VSeS (R-3m) was studied in r2SCAN+rVV10, where its bare Drude plasma energy equals 1.41 eV, its smallest principal value of unscreened ħω_p equals 0.25 eV, its lowest-energy plasmon equals 7.25 eV, its solar absorptance of an opaque sample equals 57 %, its daylight transmission at 10 nm thickness equals 39 % and its bandwidth of hyperbolic dispersion equals 0.00 eV.

Within DFT-r2SCAN, NiRu2Ir6 (C2/m) is found to have a shortest Ru–Ir bond length of 2.63 Å, a closest Ir–Ir contact distance of 2.65 Å and a shortest Ni–Ir bond length of 2.67 Å.

Mg2Zn (P6222) was studied in DFT-r2SCAN, where its cell volume per atom equals 19.5 Å^3/atom.

Within DFT-r2SCAN, Ti3CuGa2 (Cmmm) is found to have a density of states at the Fermi level of 0.44 per eV per atom.

Within DFT-r2SCAN, La2Ni4SnAs3 (P-4m2) is found to have a Fermi-level density of states g(E_F) in the presence of SOC of 0.55 per eV per atom.

Within DFT-r2SCAN, La6Al2GeS14 (P3) is found to have a conduction-band density-of-states effective mass of 5.3 mₑ, an effective conduction band density of states (300 K) of 3e+20 cm^-3, an energy difference between the first and second conduction bands of 0.15 eV, a valence-band hole effective mass of 0.91 mₑ, a m_h* (DOS) of 1.1 mₑ and a 300 K effective density of valence-band states N_V of 2.9e+19 cm^-3.

Within r2SCAN+rVV10 shifted to the HSE06 gap, CsLi2Ca2Br7 (I4/mmm) is found to have a direct optical absorption onset E_onset at 1 μm⁻¹ of 5.96 eV, a calculated blueshift of the absorption onset from the bandgap of 0.16 eV, a direct optical absorption onset E_onset at 10 μm⁻¹ of 6.27 eV, a 589 nm absorption coefficient due to k-conserving transitions of 0.00 per μm and an ideal solar cell efficiency for a 0.5 μm thick absorber with direct absorption only of 0.0 %.

Within r2SCAN+rVV10, C5H8ClNO3 (P212121) is found to have a cell volume per atom of 9.8 Å^3/atom. Experiment gives C5H8ClNO3 (P212121) a volume of 10.65 Å³/atom (293 K, diffraction).

Within DFT-r2SCAN, the 121Sb nuclear gamma resonance (NGR) spectrum of Li2Mn3SbO8 (P-1) is found to have an average Mössbauer isomer shift (IS) referenced to InSb of 7.48 mm/s.

MgV3O8 (Cm) was studied in r2SCAN+U shifted to the HSE06 gap, where its n (λ = 589 nm, E at 3° to c) equals 2.05, its refractive index along the b axis at 589 nm equals 2.94 and its RI at 589 nm (almost normal to the bc plane) equals 2.82.

C19H16ClNO3 (P21) was studied in r2SCAN+rVV10, where its formation enthalpy equals -0.08 eV/atom.

BaVSi2O7 (Cmcm) was studied in r2SCAN+U, where its average Ba Bader charge equals 1.66 e, its average V Bader charge equals 2.14 e, its average Si Bader charge equals 3.34 e and its average O Bader charge equals -1.50 e.

Within DFT-r2SCAN, Cr2Ni5Rh2 (C2/m) is found to have a d(log moment)/d(log volume) of 2.45 and a bulk modulus B of 199 GPa.

BaLaCoTaO6 (Cm) was studied in r2SCAN+U, where its conduction-band effective mass along b equals 1.7 mₑ, its m_e* at 3° from the ab-plane normal equals 5.3 mₑ and its effective mass of electrons at an angle of 3° to the crystallographic a axis equals 11 mₑ.

CaY2H8 (Immm) was studied in DFT-r2SCAN, where its calculated bandgap equals 0.98 eV.

C4H12N2O10Se2V2 (P21/c) was studied in DFT-HSE06, where its calculated E_g (direct) equals 4.30 eV and its calculated fundamental gap including spin–orbit effects equals 4.24 eV.

Within DFT-r2SCAN, ThAg5 (F-43m) is found to have an ε_2^inter(3 eV) of 7.9 and an ε_2^inter(5 eV) of 6.1.

Within r2SCAN+U, MgTi2O4 (I41/a) is found to have an elastic tensor component C11 of 293 GPa, an elastic tensor component C12 of 90.6 GPa, an elastic tensor component C13 of 123 GPa, an elastic tensor component C33 of 216 GPa, an elastic tensor component C44 of 67.0 GPa and an elastic tensor component C66 of 49.8 GPa.

Within DFT-r2SCAN, Cr3CP (Cmcm) is found to have a density of states at the Fermi level of 0.23 per eV per atom.

VAgZn2 (P4/mmm) was studied in DFT-r2SCAN, where its ω_p equals 3.71 eV, its root-mean-square Fermi velocity equals 4.97 ×10⁵ m/s, its ρ·λ equals 19.6 ×10⁻¹⁶ Ω m², its plasma frequency along the direction where it is lowest equals 2.31 eV, its Drude plasma energy (maximum over directions) equals 4.24 eV and its resistivity–mean free path product along the best axis equals 15.3 ×10⁻¹⁶ Ω m².

Within DFT-r2SCAN, ScAg2Zn (F-43m) is found to have a C_abs/V of a small sphere in water (400–700 nm) of 29 μm²/μm³ and a C_abs/V of a small sphere in water (700–1350 nm) of 5.3 μm²/μm³.

La10As3Se7 (C2/m) was studied in r2SCAN+rVV10, where its density of states at the Fermi level equals 0.46 per eV per atom.

Within r2SCAN+rVV10, C12H2Cl2N8O14 (P21/c) is found to have a mean C Bader volume of 8.3 Å^3, a mean H Bader volume of 1.6 Å^3, a mean O Bader volume of 16.1 Å^3, a mean N Bader volume of 8.0 Å^3 and a mean Cl Bader volume of 27.5 Å^3.

YBiWO6 (P-31c) was studied in DFT-r2SCAN, where its energy above the ground-state hull equals 118 meV per atom, its cohesive energy equals 5.96 eV/atom, its density equals 7.57 g/cc and its formation energy per atom including spin-orbit coupling equals -2.399 eV/atom.